DFT results

DFT (r2SCAN) predicts that BaN4 (No. 62) has an enthalpy of formation of -0.33 eV atom⁻¹.
DFT (r2SCAN) gives Mg5PdSr (No. 63) a compression modulus of 40 GPa.
DFT (r2SCAN) predicts that Cu6Cd3Sb4Se12 (R3) has a theoretical density of 5.73 g/cc, a decomposition energy (negative if stable) of 16 meV per atom and a cohesion energy of 3.03 eV atom⁻¹.
r2SCAN+rVV10 gives a Nb2TaTe(001) slab (No. 129) a specific surface energy of 0.26 J/m^2.
hybrid DFT (HSE06) predicts that AlGeTe (R-3m) has a minimum vertical separation between the two lowest conduction bands near the CBM (HSE06, up to 5 eV) of 0.46 eV.
DFT (r2SCAN) gives BaCsNa4 (No. 216) a mean atomic volume of 52.3 Å3/atom.
DFT (r2SCAN) predicts that AlCuGaNb (No. 47) has an enthalpy of formation of -0.36 eV atom⁻¹.
AMSET without the carriers' screening of phonons (r2SCAN's bands fitted to HSE06's, with spin-orbit coupling) predicts that As2SrZn2 (No. 164) (temperature: 600, bands: hse06, carriers: electrons, doping: 19) has an n-type carrier mobility at 600 K computed with AMSET of 105 cm²/Vs, a μe (AMSET, 600 K, second-best axis) of 156 cm²/Vs, a polar optical phonon (POP) fraction of intrinsic electron scattering at 600 K of 89 %, a 1/τ_POP (electrons, pure crystal, 600 K) of 75.0 per ps, an electron mobility at n = 10¹⁹ cm⁻³ and 600 K (AMSET) of 82 cm²/Vs and a σ (AMSET, ne = 10¹⁹ cm⁻³, T = 600 K) of 131 S/cm.
r2SCAN+rVV10 predicts that ruthenium(IV) oxide (RuO2) (No. 87) has a mean atomic volume of 13.0 Å3/atom. In the lab, RuO2 (P42/mnm) shows a volume of 10.46 Å³/atom (diffraction).
DFT (r2SCAN) gives a B3BeMn(110) slab (No. 11) (nonmagnetic calculation) a specific surface energy of 2.23 J/m^2.
r2SCAN+rVV10 predicts that Ta5Sb2As (I4/mcm) has a compression modulus of 196 GPa.
DFT (r2SCAN) predicts that a Ge3Nb2Zr3(10-10) slab (No. 193) has a specific surface energy of 2.09 J/m^2.
DFT (r2SCAN) gives the (10-14) surface of Li12Ca2La2Te3 (R-3m) a specific surface energy of 0.50 J/m^2.
hybrid DFT (HSE06) gives ZnPd3O7 (Pnma) a theoretical Eg^dir of 2.75 eV.
r2SCAN+rVV10 gives AsSn2Te (No. 166) a charge-current spin polarization Pj (majority spin positive) of 0.00 %, a square root of the Fermi-surface average of v_F² of 8.55 10⁵ m/s, a ħω_p (minimum over directions) of 5.87 eV, a ρ0λ of 11.2 10⁻¹⁶ Ω m², a ρ × λ (best axis) of 10.4 10⁻¹⁶ Ω m² and a ρλ along the worst axis of 13.0 10⁻¹⁶ Ω m².
DFT (r2SCAN) gives Al2SiO4F2 (P42/mnm) (temperature: 300, grain: 20) a lattice contribution to the thermal conductivity at 300 K, maximized over direction (Boltzmann equation, r2SCAN functional) of 25.31 W m⁻¹ K⁻¹, a r2SCAN-BTE orientationally averaged lattice thermal conductivity at 300 K in the isotopically pure limit of 24.71 W m⁻¹ K⁻¹, a τ_4ph⁻¹/τ_tot⁻¹ for heat-carrying modes (r2SCAN-BTE, T = 300 K) of 5.4 %, a Λ50 at 300 K (phonon BTE, r2SCAN) of 26.8 nm, a BTE-calculated LTC along the a axis at 300 K using r2SCAN of 25.31 W m⁻¹ K⁻¹ and a κ_lat,b (300 K, BTE, r2SCAN) of 25.31 W m⁻¹ K⁻¹. When Al2SiO4F2 (topaz, Pnma) is measured, the thermal conductivity is 23.4 W/(m K) (273 K, natural mineral).
DFT (r2SCAN) gives B6BeSiZr4 (No. 25) a compression modulus of 209 GPa.
AMSET without the carriers' screening of phonons (r2SCAN's bands fitted to HSE06's, with spin-orbit coupling) gives LiCuAs2 (Pna21) (temperature: 900, bands: hse06, carriers: electrons, doping: 19) a 1/τ_POP (electrons, pure crystal, 900 K) of 58.2 per ps and an AMSET-predicted Seebeck coefficient α at 900 K for 10¹⁹ cm⁻³ electron doping of -452 μV/K.
ensemble Monte Carlo (on r2SCAN's valleys corrected by HSE06) gives Hg2ZnS3 (Imm2) (bands: hse06, direction: fastest, kelvin: 300, field: 100, length: 50) a peak electron drift velocity of 2.12 10⁷ cm/s, an applied field needed to bring electrons to 90% of their highest drift velocity of 24 kV/cm, an average electron velocity over the first 50 nm at 100 kV/cm of 3.60 10⁷ cm/s and an electron mobility parallel to the electric field (Monte Carlo) of 960 cm²/Vs.
r2SCAN+rVV10 predicts that As4Ga2HgSi (No. 82) has a net spin moment of 0.00 Bohr magnetons per atom.
r2SCAN+U predicts that TbBiV2W2O12 (Pc) (remark: 4f moments left out) has a maximum local moment m_max of 1.48 μB, a magnetisation μ0M of 0.22 T and a magnetic energy difference ΔE = E_other − EFM (lowest-energy other order) of 2 meV per magnetic atom.
HSE06 with spin-orbit coupling where it matters, averaged at 300 K predicts that thallium bismuth selenide (TlBiSe2) (No. 166) has a ⟨mh*⟩ (HSE06) of 0.18 m0.
rev-vdW-DF2 gives vacancy-ordered double perovskite cesium tellurium chloride a net spin moment of 0.00 Bohr magnetons per atom.
DFT (r2SCAN) predicts that BeNO2P (No. 9) has a net spin moment of 0.00 Bohr magnetons per atom.
r2SCAN+rVV10 gives the (321) surface of MgBeH4 (I41/amd) a specific surface energy of 0.64 J/m^2.
DFT (r2SCAN) gives sodium orthostannate (Na4SnO4) (No. 2) an enthalpy of formation of -1.71 eV atom⁻¹.
DFT (r2SCAN) predicts that CuNb3S6Sn (No. 173) has an enthalpy of formation of -0.99 eV atom⁻¹.
hybrid DFT (HSE06) predicts that AlBCaO4 (No. 37) has a theoretical band gap of 6.59 eV.
Boltzmann equation in PET-OMat, on a structure that the potential relaxed and DFT didn't gives BiK2Ni3O8 (No. 2) (temperature: 300) a mean phonon thermal conductivity κph at 300 K from the Peierls-Boltzmann equation with a learned interatomic potential of 1.70 W m⁻¹ K⁻¹, a mean phonon thermal conductivity κph at 300 K for isotopically pure material (Boltzmann transport, machine-learned force field) of 1.71 W m⁻¹ K⁻¹, a phonon ⟨Γ/ω⟩ at 300 K (MLIP, BTE) of 3.10 %, a coherence (tunnelling) conductivity normalised to total κL at 300 K (BTE, MLIP force constants) of 21.49 %, a 4-phonon scattering normalised by total scattering for heat-transporting modes at 300 K (phonon Boltzmann equation, MLFF) of 7.9 % and a phonon mean free path at 50% cumulative lattice thermal conductivity at 300 K (BTE, machine-learning potential) of 12.4 nm.
DFT (r2SCAN) gives MnGeO4 (Pmn21) a maximum local moment m_max of 2.44 μB, a magnetisation μ0M of 0.00 T and a magnetic energy difference ΔE = E_other − EFM (lowest-energy other order) of -47 meV per magnetic atom.
r2SCAN+rVV10 gives a rhombohedral antimony(0001) slab (No. 166) a work function Φ of 4.29 eV. In the lab, Sb (rhombohedral, R-3m) shows a work function of 4.55 eV.
r2SCAN+U predicts that GaVO4 (C2/m) has a high-frequency dielectric constant of 4.13, a wavenumber of the softest optical phonon of 72 cm-1, a highest optical phonon frequency for q → 0 including the nonanalytic term of 1075 cm-1, a refractive index for light polarised along the slowest principal axis of 2.06 and a largest principal Born effective charge of V of 4.57 e.